Simulation summary

At the EAM (force field) level, PtCuNi in P3m1 shows an atomic volume of 12.7 Å³ per atom. According to r²SCAN+SOC, La3Au2 in I4/mmm has a N(E) within ~0.2 eV of EF of 0.847 states/eV per atom. According to PBEsol, HfV6P4 in P-6m2 has a ΔEf of -0.93 eV per atom. At the LDA level, Ag2GeS3 in Cmc21 shows a theoretical band gap of 0.53 eV. Experiment gives it a band gap of 1.98 eV (optical absorption edge). According to PBEsol, Fe2Pd9Bi in I4/mmm (at 7.5 GPa) (remark: not the ground state) has a unit cell dimension a of 5.471 Å, a c-axis lattice parameter of 23.11 Å, a density ρ of 12.28 g/cm^3, a ⟨dNN⟩ of 2.690 Å, a min. Bi–1NN distance of 2.736 Å and a d_max from Bi to its first coordination shell of 2.783 Å. At the rVV10 level, ScOI in C2/m (-2% biaxial strain in the (100) plane) shows a theoretical direct band gap of 2.057 eV. At the HSE06 level, ordered GeSe0.25Te0.75 in Cm (biaxially strained by -3.6% in the (001) plane, cell otherwise fixed) shows a ⟨dNN⟩ of 2.708 Å and a min. Se–1NN distance of 2.612 Å. According to HISS, C48H26N20 in P-1 (P = 1.5 GPa) (remark: doubtful: the gap is so narrow that the bands may be crossed or inverted) has a theoretical band gap of 0.11 eV.